DFT results

Within r2SCAN, CaSnN2 (R-3m) (at 300 K) is found to have a lattice thermal conductivity along the a axis of 18 W/(m·K), a lattice thermal conductivity κl in the b direction of 18 W/(m·K) and a κL,c of 12 W/(m·K).

Y4Ga2O9 (P21/c, no. 14) (at 300 K) was studied in r2SCAN, where its lattice thermal conductivity along the a axis equals 3.1 W/(m·K), its lattice thermal conductivity κl in the b direction equals 2.8 W/(m·K) and its κL,c equals 2.6 W/(m·K).

NiMnS4 (C2/m, no. 12) (at 300 K) was studied in r2SCAN+rVV10 (remark: metallic, and in good metals electrons carry most of the heat; the lattice part leaves out scattering by electrons, so may be too high), where its lattice thermal conductivity equals 37 W/(m·K), its lattice thermal conductivity without isotope scattering equals 38 W/(m·K), its κph with boundary scattering for 100 nm grains equals 20 W/(m·K), its lattice thermal diffusivity equals 17 mm²/s, its CV per unit volume equals 2.11 MJ/(m³ K) and its mode-heat-capacity-weighted average anharmonic linewidth as a percentage of frequency equals 0.38.

Within r2SCAN, BaSrHfZrO6 (P21) (at 300 K) is found to have a lattice thermal conductivity along the a axis of 2.1 W/(m·K), a lattice thermal conductivity κl in the b direction of 2.2 W/(m·K) and a κL,c of 1.6 W/(m·K).

Within r2SCAN, YCuO3 (Pnma, no. 62) (at 600 K) is found to have a lattice thermal conductivity of 4.6 W/(m·K), a lattice thermal conductivity without isotope scattering of 4.7 W/(m·K), a κph with boundary scattering for 100 nm grains of 3.8 W/(m·K), a lattice thermal diffusivity of 1.3 mm²/s, a CV per unit volume of 3.44 MJ/(m³ K) and a mode-heat-capacity-weighted average anharmonic linewidth as a percentage of frequency of 2.9.

Sr2NCl (R-3m) (at 600 K) was studied in r2SCAN, where its lattice thermal conductivity equals 2.0 W/(m·K), its lattice thermal conductivity without isotope scattering equals 2.0 W/(m·K), its κph with boundary scattering for 100 nm grains equals 1.8 W/(m·K), its lattice thermal diffusivity equals 1.1 mm²/s, its CV per unit volume equals 1.76 MJ/(m³ K) and its mode-heat-capacity-weighted average anharmonic linewidth as a percentage of frequency equals 7.4.

Within r2SCAN, MgZnTi2O6 (R3, no. 146) (at 600 K) is found to have a lattice thermal conductivity of 3.4 W/(m·K), a lattice thermal conductivity without isotope scattering of 3.4 W/(m·K), a κph with boundary scattering for 100 nm grains of 2.8 W/(m·K), a lattice thermal diffusivity of 0.92 mm²/s, a CV per unit volume of 3.72 MJ/(m³ K) and a mode-heat-capacity-weighted average anharmonic linewidth as a percentage of frequency of 6.0.

SbAsTe3 (C2/m) (at 300 K) was studied in r2SCAN+rVV10, where its lattice thermal conductivity along the a axis equals 0.66 W/(m·K), its lattice thermal conductivity κl in the b direction equals 1.8 W/(m·K) and its κL,c equals 1.1 W/(m·K).

When ZnP2 (P43212) is measured, the thermal conductivity is 14 W/(m K) (single crystal, 300 K). Within r2SCAN, alpha-zinc diphosphide (P43212, no. 96) (at 300 K) is found to have a lattice thermal conductivity along the a axis of 20 W/(m·K), a lattice thermal conductivity κl in the b direction of 20 W/(m·K) and a κL,c of 18 W/(m·K).

Experiment gives ZrS2 (P-3m1) a thermal conductivity of 2.22 W/(m K). ZrS2 (zirconium disulphide) (R-3m, no. 166) (at 300 K) was studied in r2SCAN+rVV10, where its lattice thermal conductivity equals 10 W/(m·K), its lattice thermal conductivity without isotope scattering equals 10 W/(m·K), its κph with boundary scattering for 100 nm grains equals 5.8 W/(m·K), its lattice thermal diffusivity equals 6.2 mm²/s, its CV per unit volume equals 1.62 MJ/(m³ K) and its mode-heat-capacity-weighted average anharmonic linewidth as a percentage of frequency equals 4.4.

Within r2SCAN+rVV10, Na4La3CeS8 (R-3m, no. 166) (at 300 K) is found to have a lattice thermal conductivity of 3.5 W/(m·K), a lattice thermal conductivity without isotope scattering of 3.5 W/(m·K), a κph with boundary scattering for 100 nm grains of 2.4 W/(m·K), a lattice thermal diffusivity of 2.2 mm²/s, a CV per unit volume of 1.56 MJ/(m³ K) and a mode-heat-capacity-weighted average anharmonic linewidth as a percentage of frequency of 2.5.

Within r2SCAN, KPrF4 (Pnma) (at 300 K) is found to have a lattice thermal conductivity of 2.6 W/(m·K), a lattice thermal conductivity without isotope scattering of 2.6 W/(m·K), a κph with boundary scattering for 100 nm grains of 2.1 W/(m·K), a lattice thermal diffusivity of 1.1 mm²/s, a CV per unit volume of 2.42 MJ/(m³ K) and a mode-heat-capacity-weighted average anharmonic linewidth as a percentage of frequency of 3.1.

Rb4LaCe3S8 (R-3m, no. 166) (at 300 K) was studied in r2SCAN+rVV10, where its lattice thermal conductivity along the a axis equals 4.0 W/(m·K), its lattice thermal conductivity κl in the b direction equals 4.0 W/(m·K) and its κL,c equals 2.6 W/(m·K).

Within r2SCAN+rVV10, Ga2ZrI6 (R-3) (at 300 K) is found to have a lattice thermal conductivity along the a axis of 0.64 W/(m·K), a lattice thermal conductivity κl in the b direction of 0.64 W/(m·K) and a κL,c of 0.28 W/(m·K).

GdScS3 (Pnma, no. 62) (at 600 K) was studied in r2SCAN, where its lattice thermal conductivity along the a axis equals 1.3 W/(m·K), its lattice thermal conductivity κl in the b direction equals 1.2 W/(m·K) and its κL,c equals 1.1 W/(m·K).

Mg6MnVO8 (P4/mmm) (at 600 K) was studied in r2SCAN+U, where its lattice thermal conductivity equals 12 W/(m·K), its lattice thermal conductivity without isotope scattering equals 12 W/(m·K), its κph with boundary scattering for 100 nm grains equals 7.3 W/(m·K), its lattice thermal diffusivity equals 3.0 mm²/s, its CV per unit volume equals 3.99 MJ/(m³ K) and its mode-heat-capacity-weighted average anharmonic linewidth as a percentage of frequency equals 2.6.